Hf (space group Fm-3m, cubic) by DFT (PBEsol) -> elastic Debye temperature 222.3 K [expt.: Hf (hex, P63/mmc): Debye temperature 252 K]
PbSi2C3 (space group Imm2), +1.6% uniaxial strain along [010] by DFT (PBE) (remark: doubtful) -> hole mass (harmonic mean over directions) 0.879 m_e
Mg3H4O5 (space group P-3m1, trigonal), +2.4% strain along the [1-100] axis, no transverse cell relaxation by PBE+D3(BJ) -> mean distance to the nearest neighbour 1.346 Å, shortest distance from O to its first shell of neighbours 0.969 Å, longest distance from O to its first shell of neighbours 2.208 Å
rock-salt LuS (space group Fm-3m, cubic) by WC -> density of states within about 0.2 eV of the Fermi level 0.428 states/eV per atom, mean Fermi velocity 9.089 10⁵ m/s
MoSSe, sheet by GFN1-xTB (tight binding) -> lowest optical phonon at the zone centre (negative if imaginary) 97.16 cm⁻¹
MnPTe3 (space group C2/m, monoclinic), biaxial ε∥ = -2%, (001) plane by vdW-DF -> density of states within about 0.2 eV of the Fermi level 0.392 states/eV per atom, largest spin moment on one atom 2.721 μB
K2TaNbO6 (space group P4/mmm), +1.2% uniaxial strain along [001] by DFT (PBE) -> lowest optical phonon at the zone centre (negative if imaginary) -229.3 cm⁻¹
Zr5NbN6 (space group P-3m1, trigonal) by DFT (PBE) -> density of states within about 0.4 eV of the Fermi level 0.357 states/eV per atom
In2SiF6 (space group Fm-3m, cubic) by rev-vdW-DF2 (remark: doubtful) -> hole mass (harmonic mean over directions) 1.175 m_e
Cd3ZnS2Se2 (space group Pm, monoclinic), biaxial ε∥ = +1.2%, (001) plane by Stillinger-Weber (force field) -> volume 25 Å³ per atom
2H-SnS2 by PBE+D3(BJ) -> volume 22 Å³ per atom
Pb4HgSnS6 (space group P-3m1, trigonal) by DFT (r2SCAN) (remark: doubtful: it includes the strain energy of another functional's geometry) -> formation energy -0.5 eV per atom
KC (space group I41/acd) by DFT (PBEsol) -> volume 26 Å³ per atom [expt.: volume 26.00 Å³/atom (diffraction)]
rhombohedral MoS2, 1 GPa by DFT (LDA) -> lowest optical phonon at the zone centre (negative if imaginary) 297.1 cm⁻¹
TaWCN (space group Pmm2, orthorhombic) by SevenNet-l3i5 (machine-learned potential) (remark: without LO-TO splitting) -> highest zone-center phonon frequency 593 cm⁻¹
RhCuAl4 (space group I422, tetragonal), +3.6% [001] uniaxial strain by DFT (PBEsol) -> uniaxial stress, positive in tension 4.750 GPa
SnO2 (space group P3221, trigonal) by DFT (PBEsol) -> density 5.071 g/cm³, mean distance to the nearest neighbour 1.957 Å, lattice constant a 5.228 Å, lattice constant c 6.256 Å, mean distance from the Sn site to its 4 nearest neighbours 1.963 Å [expt.: SnO2 (cassiterite, P42/mnm): density 6.9 g/cm³ (specific gravity)]
rock-salt SrO (space group Fm-3m, cubic) by PBE+D3 -> bulk modulus 88 GPa [expt.: bulk modulus 91 GPa]
Sb2IrCoO6 (space group P4mm, tetragonal) by r²SCAN+rVV10 -> density of states within about 0.2 eV of the Fermi level 0.310 states/eV per atom, spin polarisation near the Fermi level -66.22 %, largest spin moment on one atom 2.673 μB
CrPCl, sheet, +3% in-plane uniaxial strain perpendicular to the shortest lattice vector by DFT (PBEsol) (remark: doubtful) -> electron affinity 5.4 eV
Na3NbO8 (space group I-42m, tetragonal) by DFT (PBEsol) -> lowest optical phonon at the zone centre (negative if imaginary) -53.58 cm⁻¹, mean electronic relative permittivity 2.885, long-wavelength refractive index (mean over directions) 1.698, birefringence (extraordinary less ordinary index) 0.036
Li2TaTe2 (space group P-4m2, tetragonal), at the lattice parameters of Li2VTe2 by DFT (PBE) -> mean distance to the nearest neighbour 2.776 Å, mean distance from the Ta site to its 4 nearest neighbours 2.767 Å
Ga3Al2As4Bi (space group R3m, rhombohedral) by r²SCAN+D4 -> computed band gap 0.0 eV
chalcopyrite NaPN2 (space group I-42d, tetragonal), biaxial ε∥ = -0.8%, (001) plane by GLLB-SC (remark: doubtful) -> hole mass (harmonic mean over directions) 1.673 m_e